Computed values

According to hybrid DFT (HSE06), AsBrNaY (space group R3m) has a computed band gap of 2.72 eV.
At the DFT (PBEsol) level, Bi₂CdMn (space group P4/nmm) (remark: not the ground state) shows a net moment of 0.87 μB/atom.
According to DFT (PBEsol), AuBrCuI (space group Pmm2) (at a pressure of 4.5 GPa) has a lattice constant a of 4.067 Å, a lattice constant b of 4.117 Å, a lattice constant c of 5.987 Å, a density of 7.742 g/cm³, a mean distance to the nearest neighbour of 2.472 Å and a shortest distance from Cu to its first shell of neighbours of 2.388 Å.
At the DFT (PBEsol) level, Cd2HgZn3S6 (space group P3m1) shows a mean electron mass of 0.12 m_e.
According to HSEsol, Rb₂S₃ (space group Cmc2₁) (at the lattice parameters of K₂S₃) has a computed smallest direct gap of 2.414 eV.
According to SevenNet-l3i5 (machine-learned potential), BiF₆Tl₃ (space group Fm3̄m) (remark: without LO-TO splitting) has a top optical phonon of 409 cm-1.
At the PET-OMat-S (machine-learned potential) level, vacancy-ordered double perovskite Cl₆Cs₂Pb (space group Fm3̄m) (at a pressure of 1.5 GPa) shows a volume of 31.3 Å³/atom. In experiments on Cl6Cs2Pb (Fm-3m) at ambient pressure, the volume is 31.57 Å³/atom (diffraction).
At the DFT (PBE) level, AlN₃Sc₂ (space group P3̄m1) shows a hole mass (harmonic mean over directions) of 0.429 m_e.